Simulation summary

RhLiNa2H6 (space group Fm-3m) by PBEsol → shear modulus (Hill average) 33.82 GPa, Young's modulus (Hill average) 80.18 GPa, elastic constant C11 81.94 GPa, elastic constant C12 22.73 GPa, elastic constant C44 36.96 GPa
MgCdHgZnS4 (space group I-4) by r2SCAN → shear modulus (Hill average) 21.10 GPa, Young's modulus (Hill average) 57.03 GPa, highest zone-centre vibration of the computed cell 351.9 cm⁻¹, Poisson's ratio (Hill average) 0.352, longitudinal speed of sound in a polycrystal 4.409 km/s, transverse speed of sound in a polycrystal 2.109 km/s
Fe5Sb3As (space group Imm2) by PET-OMat-S (machine-learned potential) → shear modulus (Hill average) 46.96 GPa, Young's modulus (Hill average) 120.2 GPa, highest zone-centre vibration of the computed cell 278.5 cm⁻¹, energy of mixing from Fe5Sb4 and Fe5As4 in the Imm2 structure 22.93 meV/atom, Poisson's ratio (Hill average) 0.279, longitudinal speed of sound in a polycrystal 4.304 km/s
Pb2ScLiO6 (space group R3) by PBEsol → shear modulus (Hill average) 51.98 GPa, Young's modulus (Hill average) 133.6 GPa, elastic constant C11 186.9 GPa, elastic constant C12 83.36 GPa
HfRb4Te4 (space group I-42m) by PBEsol → shear modulus (Hill average) 5.78 GPa, Young's modulus (Hill average) 15.23 GPa, elastic constant C11 22.95 GPa, elastic constant C12 9.30 GPa, elastic constant C13 7.33 GPa
NiPt2Fe (space group I-4m2) by EAM (force field) → shear modulus (Hill average) 53.08 GPa, Young's modulus (Hill average) 147.2 GPa, elastic constant C11 262.7 GPa, elastic constant C12 196.6 GPa, elastic constant C13 199.5 GPa, elastic constant C33 237.2 GPa
YTaO4 (space group I41/amd) by MACE-MPA-0 (machine-learned potential) → shear modulus (Hill average) 32.69 GPa, Young's modulus (Hill average) 90.49 GPa, elastic constant C11 224.9 GPa, elastic constant C12 76.35 GPa, elastic constant C13 82.32 GPa, elastic constant C33 241.7 GPa [experiment: YTaO4 (P2/c): Young's modulus 182 GPa (film, nanoindentation)]
Mn3CrAl4B4 (space group Cm) by PET-OMat-S (machine-learned potential) → shear modulus (Hill average) 44.94 GPa, Young's modulus (Hill average) 123.0 GPa, highest zone-centre vibration of the computed cell 917.5 cm⁻¹, energy of mixing from MnAlB and CrAlB in the Cmmm structure -1.847 meV/atom, Poisson's ratio (Hill average) 0.369, longitudinal speed of sound in a polycrystal 6.898 km/s
Ca4Ag3PdZn2 (space group C2) by PET-OMat-S (machine-learned potential) → shear modulus (Hill average) 17.34 GPa, Young's modulus (Hill average) 46.15 GPa, highest zone-centre vibration of the computed cell 183.7 cm⁻¹, energy of mixing from Ca2Pd2Zn and Ca2Ag2Zn in the Immm structure 0.515 meV/atom, Poisson's ratio (Hill average) 0.331, longitudinal speed of sound in a polycrystal 3.684 km/s
PdBaP (space group I4_1md) by MACE-MPA-0 (machine-learned potential) → shear modulus (Hill average) 26.93 GPa, Young's modulus (Hill average) 70.72 GPa, elastic constant C11 93.84 GPa, elastic constant C12 37.49 GPa, elastic constant C13 47.37 GPa, elastic constant C33 123.6 GPa
CaPb2Te3 (space group P-3m1) by PET-MAD-S 1.6 (machine-learned potential) → shear modulus (Hill average) 21.96 GPa, Young's modulus (Hill average) 55.69 GPa, elastic constant C11 67.15 GPa, elastic constant C12 20.91 GPa, elastic constant C13 31.33 GPa, elastic constant C33 58.66 GPa
Pd2MgAs (space group Pnma) by PET-MAD-S 1.6 (machine-learned potential) → shear modulus (Hill average) 33.03 GPa, Young's modulus (Hill average) 90.53 GPa, Poisson's ratio (Hill average) 0.370, longitudinal speed of sound in a polycrystal 4.550 km/s, transverse speed of sound in a polycrystal 2.065 km/s, elastic Debye temperature 271.0 K
Ti3NiAl6 (space group Amm2) by MACE-MPA-0 (machine-learned potential) → shear modulus (Hill average) 47.13 GPa, Young's modulus (Hill average) 125.3 GPa, highest zone-centre vibration of the computed cell 333.3 cm⁻¹, Poisson's ratio (Hill average) 0.329, longitudinal speed of sound in a polycrystal 6.837 km/s, transverse speed of sound in a polycrystal 3.451 km/s
NiPd (space group C2/m) by MEAM (force field) → shear modulus (Hill average) 61.66 GPa, Young's modulus (Hill average) 166.7 GPa, Poisson's ratio (Hill average) 0.352, longitudinal speed of sound in a polycrystal 5.074 km/s, transverse speed of sound in a polycrystal 2.425 km/s, elastic Debye temperature 344.7 K
V2Nb2C3 (space group C2/m) by PET-OMat-S (machine-learned potential) → shear modulus (Hill average) 133.7 GPa, Young's modulus (Hill average) 333.5 GPa, Poisson's ratio (Hill average) 0.248, longitudinal speed of sound in a polycrystal 7.742 km/s, transverse speed of sound in a polycrystal 4.484 km/s, elastic Debye temperature 655.5 K
TiZr3Si4O16 (space group C2) by rigid-ion Morse (force field) → shear modulus (Hill average) 104.5 GPa, Young's modulus (Hill average) 272.6 GPa, highest zone-centre vibration of the computed cell 939.6 cm⁻¹, Poisson's ratio (Hill average) 0.304, longitudinal speed of sound in a polycrystal 8.776 km/s, transverse speed of sound in a polycrystal 4.653 km/s